* MgZn3O4 in P3m1: GGA-PBEsol calculated smallest direct gap 1.106 eV [observed: MgZn3O4 (alloy, P63mc): band gap 3.83 eV (film, optical absorption)]
* Ru₂LaKO₆ in No. 38, +3.6% biaxial strain in the (001) plane, other dimensions held: MACE-MPA-0 (machine-learned potential) lowest optical phonon at the zone centre (negative if imaginary) 75.43 cm⁻¹
* NbTi in No. 221: GGA-PBE density 6.704 g/cm³, mean distance to the nearest neighbour 2.829 Å, lattice constant a 3.267 Å, shortest distance from Nb to another atom 2.829 Å
* Al₂MoTi in No. 47: GGA-PBEsol (remark: without LO-TO splitting) top optical phonon 360 cm⁻¹
* InS (indium(II) sulfide), sheet, +2.4% uniaxial strain along a shortest lattice vector, other dimensions held: HSE calculated band gap 2.6 eV
* BaGeF6 in R-3m, +2.4% biaxial strain in the (0001) plane, other dimensions held: GGA-PBE mean in-plane stress, positive in tension 2.079 GPa
* ThNi2P2 in P4/nmm: SevenNet-l3i5 (machine-learned potential) elastic constant C44 66.89 GPa, Poisson's ratio (Hill average) 0.350, longitudinal speed of sound in a polycrystal 5.257 km/s, transverse speed of sound in a polycrystal 2.524 km/s, elastic Debye temperature 341.1 K
* Ti₃CN₂ in No. 71, +1.2% biaxial strain in the (010) plane: MACE-MPA-0 (machine-learned potential) energy relative to the unstrained cell 5.442 meV/atom, mean in-plane stress, positive in tension 7.271 GPa